First-principles data

Crystal, Symmetry, Theory, Volume [Å³/atom], lab value
Ba3SrTa2O9, P63/m, r²SCAN, 16.5, volume = 16.35 Å³/atom (diffraction)